potassium sodium bismuth bromide (KNa<sub>2</sub>BiBr<sub>6</sub>) (R3) by MACE-MPA-0 (machine-learned potential) => stiffness matrix element C44 6.53 GPa, Poisson's ratio from the Hill-averaged bulk and shear moduli 0.328, polycrystalline longitudinal sound velocity 2.459 km s⁻¹, polycrystalline shear wave velocity 1.244 km s⁻¹, Debye temperature from elastic constants 126.3 K
barium strontium iridium germanide (BaSrIr<sub>2</sub>Ge<sub>6</sub>) (Amm2) by PBEsol => polycrystalline longitudinal sound velocity 4.301 km s⁻¹, polycrystalline shear wave velocity 2.366 km s⁻¹, Debye temperature from elastic constants 287.7 K
Cs<sub>2</sub>ZnGeCl<sub>6</sub> (Fm-3m) by PBEsol+D3(BJ) => enthalpy of formation -1.59 eV atom⁻¹
Cs<sub>2</sub>RbSbF<sub>6</sub> (Fm-3m) by PBEsol => volume per atom 22.6 Å³/atom
chalcopyrite CuInS2 (I-42d), -3% biaxial strain in the (100) plane by AM05 => lowest optical phonon frequency at Γ (imaginary shown as negative) 64.73 cm⁻¹
YTi2Mn3 (P4/mmm) by r2SCAN (remark: doubtful) => lowest optical phonon frequency at Γ (imaginary shown as negative) 69.82 cm⁻¹
platinum monogermanide (P2<sub>1</sub>3) by HSE06 => DOS within ~0.2 eV of E<sub>F</sub> 0.291 states/eV per atom
RuRh<sub>2</sub>Pt intermetallic (I-4m2), uniaxially strained by +0.5% along [001] by WC => DOS within ~0.2 eV of E<sub>F</sub> 1.197 states/eV per atom, average Fermi velocity 4.442 10⁵ m/s, elastic strain energy 0.315 meV/atom, stress along the uniaxial loading direction (positive for tension) 1.682 GPa
Ca4BiSe2I (I4/mmm), on the lattice of Ca4BiTe2I by r2SCAN+D4+SOC => theoretical bandgap 1.21 eV
Sr<sub>2</sub>SBr<sub>2</sub> (R-3m) by vdW-DF3-opt2 => volume per atom 32.2 Å³/atom
lithium phosphate (I-42m) by LDA => theoretical smallest direct gap 6.796 eV; vs experiment: Li3PO4 (Pnma): optical gap = 8.16 eV (single crystal, 293 K, optical absorption edge at K = 100 cm-1)
ZnIn2SnP4 (I-42m) by LDA => lowest optical phonon frequency at Γ (imaginary shown as negative) 72.58 cm⁻¹
CsInI2 (#15) by PBEsol => theoretical smallest direct gap 2.211 eV
MgHfNi<sub>2</sub> intermetallic (Immm) by r2SCAN => cell length a 4.363 Å, lattice parameter b 4.364 Å, unit-cell edge length c 6.152 Å, crystal density 9.080 g cm⁻³, average nearest-neighbour interatomic distance 2.669 Å, mean nearest-neighbour (NN) distance of hafnium for a coordination number of 8 2.669 Å
ordered Cd<sub>0.5</sub>Zn<sub>0.5</sub>O (P3m1) by r2SCAN => cell length a 3.386 Å, unit-cell edge length c 16.83 Å, crystal density 6.253 g cm⁻³, average nearest-neighbour interatomic distance 2.043 Å
AlTiPt<sub>6</sub> intermetallic (P4/mmm) by HSE06 => enthalpy of formation -0.95 eV atom⁻¹